DFT results

AlCo6P4 (aluminum cobalt phosphide) (space group P-6m2) by PET-OMat-S (machine-learned potential) → atomic volume 11.2 Å³ per atom
ZnSnSi2O6 (space group C2/c), +2.25% biaxial (100) strain at constant perpendicular cell length by r2SCAN meta-GGA → energy relative to the unstrained structure 6.331 meV/atom, mean in-plane stress σ∥ (positive = tensile) 3.716 GPa
In4AsSb3 (space group P-4m2) by r2SCAN meta-GGA → B0 51 GPa
ZnNi2O4 (space group Fd-3m), spins alternating (001) planes by DFT (PBEsol) → magnetic moment 0.00 Bohr magnetons per atom
W2NbCN2 (space group Cm), +0.75% (001) biaxial strain by rev-vdW-DF2 → DOS near EF (about ±0.2 eV) 0.311 states/eV per atom, energy relative to the unstrained structure 2.654 meV/atom, mean in-plane stress σ∥ (positive = tensile) 5.294 GPa
Mg7ZnO8 (magnesium zinc oxide) (space group P2/m), under 3 GPa by DFT (PBE) → directional harmonic mean hole mass ⟨1/mh*⟩⁻¹ 2.463 m₀
Mg3Sn (space group Pm-3m) by revPBE (remark: doubtful) → Fermi-surface average of vF 9.522 10⁵ m/s
NaAlSi (sodium aluminum silicide) (space group P4/nmm) by r2SCAN meta-GGA → atomic volume 20.7 Å³ per atom; vs observed: volume 21.03 Å³/atom (diffraction)